Calculations on hexagonal NaHgP in No. 186 with PBE (remark: without LO-TO splitting) yield a highest optical phonon frequency at Γ of 237 cm⁻¹. Calculations on c-BN (under uniaxial strain of -3% in the [111] direction) with PBEsol (remark: without LO-TO splitting) yield a highest optical phonon frequency at Γ of 1139 cm⁻¹. As measured, unstrained BN (F-43m) has a highest zone-centre phonon of 1054 cm⁻¹. Calculations on SiC7 in P-43m with PBE (remark: without LO-TO splitting) yield a highest optical phonon frequency at Γ of 1211 cm⁻¹. Calculations on trigonal Cd<sub>3</sub>Mg<sub>3</sub>SSe<sub>5</sub> in No. 156 with PBE (remark: without LO-TO splitting) yield a highest optical phonon frequency at Γ of 348 cm⁻¹.